Simulation summary

compound & symmetry & case & functional & V/N [Å³ per atom] & experiment \\
\hline
cubic Rb$_{2}$WCl$_{6}$ & Fm$\bar{3}$m & - & SevenNet-l3i5 (machine-learned potential) & 30.2 & volume = 27.42 Å³/atom (293 K, diffraction) \\
cubic Ge$_{5}$As$_{3}$ & Pm$\bar{3}$m & - & GGA-PBE & 20.1 & - \\
cubic tantalum (Ta) & Im$\bar{3}$m & +1.5% biaxial strain in the (110) plane & optB88-vdW & 18.4 & unstrained Ta (Im-3m): volume = 18.01 Å³/atom (diffraction) \\
tetragonal Mn$_{2}$Ir$_{3}$Cu$_{3}$ & P$\bar{4}$m2 & at 15 GPa & MACE-MPA-0 (machine-learned potential) & 12.5 & - \\
CsCl-type rubidium iodide & - & - & GGA-PBEsol & 41.2 & RbI (Fm-3m): volume = 49.21 Å³/atom (diffraction) \\
GeSi7 & I-42m & -0.5% biaxial strain in the (001) plane & GFN1-xTB (tight binding) & 22.2 & - \\
CCTO (calcium copper titanate) & - & - & GGA-PBE & 10.4 & volume = 10.01 Å³/atom (diffraction) \\
wurtzite manganese mononitride & - & +2% biaxial strain in the (0001) plane & GGA-PBEsol & 9.7 & - \\
AgCuAs2S2 & Pmn21 & - & PBE+D3 & 21.2 & - \\
orthorhombic zirconium monosilicide (ZrSi) & Cmmm & - & GGA-PBE & 18.2 & ZrSi (Cmcm): volume = 17.49 Å³/atom (diffraction) \\
KAg2AsO4 & I-42m & - & SevenNet-0 (machine-learned potential) & 16.3 & volume = 15.42 Å³/atom (293 K, diffraction) \\
cubic BaFCl & F$\bar{4}$3m & - & DFT-LDA & 25.2 & BaFCl (P4/nmm): volume = 23.56 Å³/atom (diffraction) \\
orthorhombic HfTi$_{3}$N$_{2}$ & Amm2 & - & RPBE & 13.5 & - \\
monoclinic Cr$_{6}$Fe$_{11}$C$_{5}$ & C2/m & - & GGA-PBE & 9.5 & - \\
monoclinic SnGe$_{2}$N$_{4}$ & P2$_{1}$/m & - & r²SCAN & 13.7 & - \\
tetragonal Ge$_{5}$SiN$_{8}$ & I$\bar{4}$ & +1.5% biaxial strain in the (001) plane & GGA-PBE & 11.4 & - \\
monoclinic InGa$_{6}$AlN$_{8}$ & Pm & +0.5% biaxial strain in the (010) plane & PET-OMat-S (machine-learned potential) & 12.2 & - \\
tetragonal Nb$_{2}$Se$_{5}$ & I4/mmm & - & GGA-PBEsol & 39.1 & - \\
trigonal Ca$_{5}$ZnO$_{6}$ & P$\bar{3}$m1 & - & rigid-ion Morse (force field) & 12.8 & - \\
tetragonal SrCaPb$_{2}$O$_{6}$ & P4/mmm & - & SevenNet-0 (machine-learned potential) & 15.5 & - \\
orthorhombic MnCoB$_{2}$ & Pmn2$_{1}$ & - & GGA-PBE & 8.0 & - \\
trigonal AlB$_{3}$N$_{2}$P$_{2}$ & P3m1 & +1.2% biaxial strain in the (0001) plane & PBE+D3(BJ) & 10.9 & - \\
orthorhombic In$_{3}$PAs$_{2}$ & Imm2 & - & GGA-PBEsol & 27.3 & - \\
cubic Pb$_{4}$SeS$_{3}$ & Pm$\bar{3}$m & - & WC & 26.4 & - \\